CaBi$_{2}$HfO$_{6}$ (R3, no. 146), -2.4% biaxial strain in the (0001) plane; GGA-PBEsol; volume per atom 14 Å³/atom
KNaLiSb (R3m); PBEsol on HSE06 bands + spin-orbit coupling; electron mobility averaged over all directions at 300 K 380.3 cm²/(V s); 300 K electron mobility parallel to the basal plane 392.6 cm²/(V s); c-axis electron mobility μ$_{n}$ (300 K) 355.7 cm²/(V s); directionally averaged hole mobility at 300 K 37.31 cm²/(V s); μ$_{h}$,ab (300 K) 55.45 cm²/(V s); hole mobility along the c axis at 300 K 1.033 cm²/(V s)
CsYBiH (P3m1, no. 156); SG4; volume per atom 37 Å³/atom
InAl$_{3}$NSb$_{3}$ (R3m, no. 160); GGA-PBEsol; ΔH$_{f}$ 0.0 eV/atom
MnFe$_{2}$Co$_{3}$ (P4/mmm, no. 123); MEAM (force field); incompressibility 200 GPa
Sc$_{3}$As$_{2}$ (R$\bar{3}$m, no. 166); HSE06; volume per atom 23 Å³/atom [observed: Sc3As2 (Pnma): volume 20.49 Å³/atom (diffraction)]
Ti$_{2}$TaRh (P4/mmm, no. 123); PET-OMat-S (machine-learned potential) (remark: without LO-TO splitting); highest Γ-point phonon frequency 258 cm^-1
B$_{3}$As$_{2}$Sb (Imm2, no. 44), -1.5% uniaxial strain along [010]; LDA; E(ε) − E(0) 3.004 meV per atom; longitudinal stress in uniaxial tension (+) or compression (−) -4.368 GPa